DFT results

CdZnV2O7 (C2), +2.25% biaxial strain in the (001) plane | PET-OMat-S (machine-learned potential) | volume 14.0 Å³/atom
SnSrTi₂O₆ (No. 38) | DFT (PBEsol) (remark: doubtful: it includes the strain energy of another functional's geometry) | ΔEf -2.78 eV per atom
Ag₅NiSn₂ (No. 25), -2% uniaxial strain parallel to [100] | DFT-LDA (remark: doubtful) | energy difference ΔE with respect to the unstrained lattice 2.485 meV per atom
arsenopyrite (FeAsS), +2% (100) biaxial strain | PET-MAD-S 1.6 (machine-learned potential) | volume 14.7 Å³/atom; vs experiment: unstrained FeAsS (P21/c): volume 14.62 Å³/atom (diffraction)